Simulation summary

According to PET-OMat-S (machine-learned potential), Sr2FeO3Cl [No. 129] (+1.5% axial strain in the [110] direction) has an energy relative to the unstrained structure of 1.724 meV per atom and a σ (uniaxial, tension positive) of 2.221 GPa.

At the GGA-PBEsol level, CaSbO3 [No. 221] shows a formation enthalpy of -1.85 eV atom⁻¹.

According to r2SCAN+D3(BJ), AuSn2Bi2 [No. 21] (lattice fixed to that of AuSn2Sb2) has a density of states within about 0.2 eV of the Fermi energy of 0.451 states/eV per atom.

At the r²SCAN level, Ti3V2C2N3 [R3m] shows a density of states within about 0.2 eV of the Fermi energy of 0.440 states/eV per atom.

At the GGA-PBEsol level, TiTaW2 [No. 35] shows an atomic volume of 16.2 Å³/atom.

According to GGA-PBE, MgFeGe [No. 189] has a net magnetic moment μ of 0.66 Bohr magnetons per atom.

According to MACE-MPA-0+D3(BJ) (machine-learned potential), Ga2SeS [No. 186] (under biaxial strain of -0.75% in the (0001) plane) has an energy relative to the unstrained structure of 1.134 meV per atom and an average in-plane stress (tensile positive) of -1.050 GPa.

At the GGA-PBEsol level, GaAl7N8 [No. 65] shows an atomic volume of 8.4 Å³/atom.

According to rSCAN, RhNiCu [No. 107] (under biaxial strain of -1% in the (001) plane) has a net magnetic moment μ of 0.53 Bohr magnetons per atom.

At the LDA level, SiGe9 [No. 160] (remark: doubtful: the gap is so narrow that the bands may be inverted) shows an electron effective mass of 0.02 m_e.

At the GGA-PBEsol level, Ba2FeVO6 [No. 25] shows a lattice parameter a of 3.847 angstrom, a unit-cell parameter b of 8.044 angstrom, a cell length c of 3.958 angstrom, a mass per unit volume of 6.474 g cm⁻³ and a mean nearest-neighbour (NN) spacing of 2.031 angstrom.

According to PBE0, SrCaAsCl [Pmmm] has a computed min. direct gap of 1.396 eV.

At the rSCAN level, Ge4SSe3 [Pm] (+3.6% biaxial strain in the (001) plane, other dimensions held) shows a mh* (harmonic average over directions) of 0.614 m_e.

At the r²SCAN level, Pb2HfTiO6 [No. 225] (under biaxial strain of +2% in the (001) plane) (remark: doubtful) shows an electron effective mass of 0.94 m_e.

According to r²SCAN, PtSiCSn [P3m1] has a density of states within about 0.2 eV of the Fermi energy of 0.266 states/eV per atom.

At the PET-OMat-S (machine-learned potential) level, Hf2ZrCN2 [Imm2] shows an atomic volume of 12.1 Å³/atom.

At the GGA-PBEsol level, K5AuO2I2 [No. 55] (under 2 GPa) shows a lattice parameter a of 6.952 angstrom, a unit-cell parameter b of 13.62 angstrom, a cell length c of 5.323 angstrom, a mass per unit volume of 4.468 g cm⁻³, a mean nearest-neighbour (NN) spacing of 2.594 angstrom and a shortest O–neighbor distance in the first coordination shell of 2.011 angstrom. Measurements on K5AuO2I2 (Pbam) find a = 7.204, b = 14.027, c = 5.511 Å (diffraction, on the paper's own axes).

At the GGA-PBE level, RuCoPtSi6 [No. 164] (ordered P-3m1 structure with 33% unlike-atom pairs) shows a density of states within about 0.4 eV of the Fermi energy of 0.343 states/eV per atom.

According to PBEsol+D3(BJ)-ATM, B3 beryllium sulphide (-1% axial strain in the [001] direction) has a mh* (harmonic average over directions) of 0.442 m_e, an energy relative to the unstrained structure of 0.534 meV per atom and a σ (uniaxial, tension positive) of -1.227 GPa.

According to GGA-PBEsol, WMoIrCoCu4 [Amm2] has a computed band gap of 0.00 eV.

At the optB86b-vdW level, WMoS2Te2 [P3m1] shows an atomic volume of 21.5 Å³/atom.

According to GGA-PBE, lithium tantalate [No. 167] (remark: doubtful: it includes the strain energy of another functional's geometry) has a formation enthalpy of -2.67 eV atom⁻¹. Experiment gives LiTaO3 (rhombohedral, R3c) a formation enthalpy of -1416 kJ/mol (powder, 298 K, oxide melt solution calorimetry with thermochemical cycle).

According to GGA-PBE, LiIn2Ge2 [No. 141] has a mass per unit volume of 5.258 g cm⁻³, a mean nearest-neighbour (NN) spacing of 2.871 angstrom, a lattice parameter a of 4.284 angstrom, a cell length c of 26.28 angstrom and an average Li-site bond length (8 nearest neighbors) of 3.032 angstrom.

At the MACE-MPA-0 (machine-learned potential) level, LaAu3Al7 [No. 167] shows a B0 of 109 GPa.

According to GW (G0W0@LDA), rock-salt barium selenide (under 2 GPa) has a computed band gap of 2.72 eV. Measurements on BaSe (NaCl type, Fm-3m) at ambient pressure find a band gap of 3.42 eV (single crystal, 2 K, indirect, X conduction band to Γ valence band).

According to GFN1-xTB (tight binding), Al2AsP [No. 115] has an atomic volume of 21.4 Å³/atom.

At the GGA-PBE level, Hg3CdS2Te2 [No. 123] (under 3 GPa) shows a lattice parameter a of 4.101 angstrom, a cell length c of 11.59 angstrom, a mass per unit volume of 8.806 g cm⁻³, a mean nearest-neighbour (NN) spacing of 2.835 angstrom, a shortest S–neighbor distance in the first coordination shell of 2.747 angstrom and a longest S–neighbour distance in the first coordination sphere of 3.047 angstrom.

At the r2SCAN+D3(BJ) level, K2SrH2Br2 [No. 123] shows a formation enthalpy of -1.36 eV atom⁻¹.

According to HSE06, BiAlO3 [No. 161] (lattice fixed to that of BiRuO3) has a computed min. direct gap of 3.863 eV.

According to PET-OMat-S (machine-learned potential), Ba2ZrTiO6 [No. 123] (+3.6% shear, axes [100] and [001]) has an energy relative to the unstrained structure of 5.596 meV per atom and a shear stress component of 3.521 GPa.

At the PET-OMat-S (machine-learned potential) level, MnCoPt3Pd3 [No. 115] shows a formation enthalpy of -0.16 eV atom⁻¹.

According to HSE06, RbLuSe2 [No. 166] (+3% axial strain in the [0001] direction) has a computed min. direct gap of 3.191 eV.